Task: estimate the DFT (r2SCAN) result for Li3Ba4SiP2 in Pm.
Answer: V/N 32 Å3/atom

Task: estimate the hybrid DFT (HSE06) result for tetragonal RbIF in I4/mmm.
Answer: calculated smallest direct band-gap energy Eg,dir 2.56 eV

Task: estimate the DFT (r2SCAN) result for monoclinic BaSi7N10 in Pc.
Answer: theoretical density 3.69 g/cm3, energy above the convex hull of competing phases -23 meV/atom and cohesive energy per atom 5.93 eV/atom

Task: estimate the PBE with harmonic transition-state theory and trapping result for H in Pd containing 100 ppm of vacancies at 25 °C.
Answer: log10 of the permeation coefficient in mol/(m·s·√Pa) -8.167

Task: estimate the DFT (r2SCAN) result for Rh2GeSb in Pmn21 (no spin).
Answer: E_f -0.6 eV/atom

Task: estimate the r²SCAN+rVV10 result for 4H-SnS2.
Answer: E_f -0.5 eV/atom
In experiments on SnS2 (hexagonal, P-3m1), the formation enthalpy is -153.6 kJ/mol (298.15 K).

Q: What does DFT (r2SCAN) give for orthorhombic Ag2CdBr4 in Imma?
A: The theoretical density is 5.36 g/cm3, the energy above the convex hull of competing phases is 13 meV/atom and the cohesive energy per atom is 2.44 eV/atom.

Q: What does DFT (r2SCAN) give for orthorhombic ReAl6H in Cmcm (spin-unpolarized)?
A: The E_f is -0.1 eV/atom.

Q: What does r²SCAN+rVV10 give for orthorhombic BaAgScTe3 in Cmcm?
A: The V/N is 30 Å3/atom.

Q: What does HSE (33% exact exchange) defect energies in mass-action equations give for ZnO, doped with 10^17 cm⁻³ Li, grown at 1300 °C with anion share 0.95 and 10^0 bar of hydrogen, annealed at 950 °C (remark: hydrogen from H2 or its compound with the anion, whichever gives it the lower chemical potential)?
A: The Fermi level at room temperature is 0.468 eV, the log₁₀ of the solubility C_sol in cm⁻³ is 20.74 and the supersaturation in energy terms is -1.06 eV.

Task: estimate the r²SCAN+rVV10 result for chalcopyrite ZnSnAs2 in I-42d.
Answer: V/N 25 Å3/atom
Experiment gives it a volume of 25.04 Å³/atom (diffraction).

Q: What does hybrid DFT (HSE06) give for tetragonal Y2WO6 in P-421m?
A: The calculated band-gap energy is 4.6 eV.